## InGaAsSb (R3m)
PBE results
average volume per atom: 29.8 A^3/atom

## WO<sub>3</sub> (P4/nmm)
PET-MAD-S 1.6 (machine-learned potential) results
average volume per atom: 13.9 A^3/atom
measured: volume 13.83 Å³/atom (diffraction)

## ordered Hf<sub>0.25</sub>Zr<sub>0.75</sub>N (Cmmm), under biaxial strain of +1.6% in the (010) plane
PBE results
lattice parameter a: 6.586 Å
lattice parameter b: 9.110 Å
length of lattice vector c: 3.289 Å
density: 8.551 g/cc
mean nearest-neighbour distance: 2.269 Å
shortest Zr–neighbor distance in the first coordination shell: 2.278 Å

## Sc<sub>2</sub>Y<sub>2</sub>AlN<sub>5</sub> (R3m)
MACE-MPA-0 (machine-learned potential) results
average volume per atom: 12.2 A^3/atom